Computed values

With r2SCAN+D4, we obtain for Bi2S3 (space group No. 166) (-0.75% equibiaxial strain in (0001)) a volume per atom of 26.1 Å^3/atom. Experimentally, unstrained Bi2S3 (Pnma) has a volume of 25.36 Å³/atom (diffraction). Calculations on SbSe3 (space group No. 123) with GGA-PBEsol yield a volume per atom of 23.6 Å^3/atom.